DFT results

compound  symmetry  system  method  remark  result  expt.
ReMoS2Te2  #156  -  PBE+D3(BJ)  -  volume per atom 20 Å3/atom  -
TaNiSi2  I4/mmm  -  SCAN  -  DOS near EF (about ±0.2 eV) 0.688 states/eV per atom; mean Fermi speed 3.233 10⁵ m/s  -
silver sulfide bromide  #146  using the Ag3SI cell parameters  DFT (PBEsol)  -  frequency of the lowest Γ-point optical mode (negative values denote imaginary frequencies) 44.86 cm^-1  -
WC-type niobium nitride  -  -  optB88-vdW  -  volume per atom 11 Å3/atom  volume 10.44 Å³/atom (diffraction)
ordered Sn0.5Ge0.5  #160  +3% isotropic strain within the (0001) plane  DFT (PBEsol)  -  cell length a 4.441 angstrom; unit-cell edge length c 52.75 angstrom; crystallographic density Dx 5.290 g/cm^3; mean nearest-neighbour (NN) spacing 2.632 angstrom; shortest bond length from Sn to its first coordination sphere 2.651 angstrom; maximum distance from Sn to its first-shell neighbors 2.830 angstrom  -
ordered SnS0.25Se0.75  #6  at p = 2 GPa  rev-vdW-DF2  -  volume per atom 25 Å3/atom  -
ordered In0.5Al0.5P  #115  (001)-plane biaxial strain: +1.6%, cell clamped out of plane  DFT (r2SCAN)  without LO-TO splitting  highest Γ-point phonon frequency 392 cm^-1  -
TiSi3O8  #156  +1.5% isotropic strain within the (10-10) plane  optB88-vdW  -  direction-averaged hole mass mh (harmonic mean) 1.444 mₑ  -
GaAl2P2As  #156  -  DFT (PBE)  -  enthalpy of formation -0.5 eV/atom  -
Li4Mg  C2/m  -3% biaxial strain in the (001) plane  DFT (PBEsol)  -  DOS near EF (about ±0.2 eV) 0.486 states/eV per atom; strain energy Es 4.391 meV/atom; mean biaxial stress (tension positive) -0.920 GPa  -
CoFe  #187  (0001)-plane biaxial strain: -1.5%, cell clamped out of plane  SevenNet-l3i5 (machine-learned potential)  -  strain energy Es 10.35 meV/atom; mean biaxial stress (tension positive) -11.24 GPa  -
romarchite (tin monoxide)  -  optimized starting from the Cmca phase  DFT (r2SCAN)  doubtful: it includes the strain energy of another functional's geometry  enthalpy of formation -1.4 eV/atom  formation enthalpy -286 kJ/mol (tetragonal)
hcp ruthenium  -  +1.5% isotropic strain within the (10-10) plane  DFT (PBE)  without LO-TO splitting  highest Γ-point phonon frequency 227 cm^-1  -
Cu3PAs  #187  at p = 2 GPa  MACE-MPA-0 (machine-learned potential)  -  volume per atom 17 Å3/atom  -
CuBr  Pa-3  at 4 GPa  PET-OMAD-S (machine-learned potential)  without LO-TO splitting  highest Γ-point phonon frequency 224 cm^-1  CuBr (F-43m) at ambient pressure: highest zone-centre phonon 138 cm⁻¹ (single crystal, 80 K, Raman)
MgSiP2  P3m1  -  r2SCAN+D3(BJ)  -  volume per atom 21 Å3/atom  MgSiP2 (I-42d): volume 20.65 Å³/atom (diffraction)
ordered Sn1.5Ge1.5N4  #5  -  DFT (r2SCAN)  -  me* 0.14 mₑ  -
NaCl-type strontium sulfide  -  -  GLLB-SC  -  theoretical minimum direct band gap 5.285 eV  smallest direct gap 4.83 eV (NaCl type, single crystal, 2 K, direct gap at X point)
SnGeSi2O8  #5  -  DFT (r2SCAN)  -  volume per atom 15 Å3/atom  -
MoVS4  P-6m2  -  PBE+D3(BJ)  -  DOS near EF (about ±0.2 eV) 0.310 states/eV per atom; spin polarization near the Fermi level -37.72 %; max. atomic spin moment ms 0.621 μB  -
MgHgH3F  #38  -  HSEsol  -  theoretical bandgap 1.0 eV  -
PdAuSn2  #164  -  DFT (PBE)  -  volume per atom 22 Å3/atom  -
GdNi  #63  -3.6% [001] uniaxial strain, lateral dimensions fixed  DFT (PBE)  -  DOS near EF (about ±0.2 eV) 0.778 states/eV per atom; mean Fermi speed 3.762 10⁵ m/s; spin polarization near the Fermi level 1.87 %; max. atomic spin moment ms 6.853 μB; strain energy Es 9.206 meV/atom; uniaxial stress (+ tensile, − compressive) -3.851 GPa  -
WSiC2  #156  -  LDA (VWN)  -  DOS near EF (about ±0.2 eV) 0.267 states/eV per atom; mean Fermi speed 4.596 10⁵ m/s  -